| Formula | Symmetry | experimental value | Method | Theoretical smallest direct gap [eV] |
|---|---|---|---|---|
| Al$_2$GaN$_3$ | R3 | Al2GaN3 (alloy, P63mc): band gap 4.87 eV (film, optical transmittance and reflectance) | DFT-HSE06 | 4.724 |